1. tetragonal Ni2CuAl (I4/mmm), ε_biax = +0.5% in the (001) plane: hybrid DFT (HSE06) N(E) within ~0.2 eV of EF 0.212 states/eV per atom, average electron speed at the Fermi level 10.25 10⁵ m/s, strain-induced change in total energy 0.335 meV per atom, ⟨σ∥⟩ (tension positive) 0.713 GPa
2. orthorhombic MnFeB2 (Amm2): PBEsol+SOC net magnetic moment μ 0.87 μB/atom [experiment: MnFeB2 (alloy, Pnma): saturation moment per atom 0.6816 μB (magnetometry)]
3. tetragonal Ta3Si (I4/mmm): WC N(E) within ~0.2 eV of EF 1.000 states/eV per atom
4. Nb2Mo3 (R-3m), at 6 GPa: hybrid DFT (HSE06) (remark: without LO-TO splitting) maximum zone-center phonon frequency (no LO-TO splitting) 265 cm^-1
5. cubic Ba2TiPdO6 (Fm-3m): DFT (LDA) (remark: doubtful) me* 0.32 m_0
6. orthorhombic MgRuAl (Pmmm): SCAN cell volume per atom 18.0 Å³ per atom
7. wurtzite zinc selenide (P6_3mc), uniaxial [11-20] strain of +1%: Stillinger-Weber (force field) cell volume per atom 22.9 Å³ per atom [experiment: unstrained ZnSe (P63mc): volume 22.39 Å³/atom (diffraction)]
8. cubic MnIrPtAl (F-43m): PBEsol+DMFT largest screened d-shell local moment in the paramagnetic phase 3.864 Bohr magnetons, largest instantaneous d-shell magnetic moment 3.974 Bohr magnetons